First-principles data

Formula; Space group; System; measured; Theory; Calculated band gap [eV]
Rb4Li2BiSb; Amm2; uniaxial strain ε = +3% along [001]; -; evGW0@PBEsol; 1.13
SiSH2; Cm; -; -; DSH; 3.38
SrGa2 (strontium digallide); P63/mmc; -; -; HSE06; 0.00
BaCdOSe; P63mc; +1.5% biaxial strain in (0001), no Poisson relaxation; -; HSE06; 2.53
PdCu7; Fm-3m; -; -; HISS; 0.00
Al4NP2As; Cm; keeping the Ga4NP2As lattice; -; HSE06; 0.96
InAl2P3; I-4m2; +3% uniaxial strain along [001], other dimensions held; -; DSH; 2.30
cubic indium(III) oxide; -; under biaxial strain of +1.5% in the (111) plane; unstrained In2O3 (Ia-3): band gap = 2.6 eV; r2SCAN; 1.56
MgSnN2 (magnesium tin nitride); I-42d; uniaxial strain ε = -1% along [100]; unstrained MgSnN2 (alloy, Fm-3m): band gap = 2.3 eV; HSE06; 2.17
10H-ZnS; P63mc; +0.75% biaxial strain in the (11-20) plane; unstrained ZnS (zinc blende, F-43m): band gap = 3.68 eV (direct, bulk); r2SCAN; 2.63
Ra2LaMoO6; Fm-3m; -; -; HSE06; 0.00
CdIn2SiO6; R3; -; -; HSE06; 3.07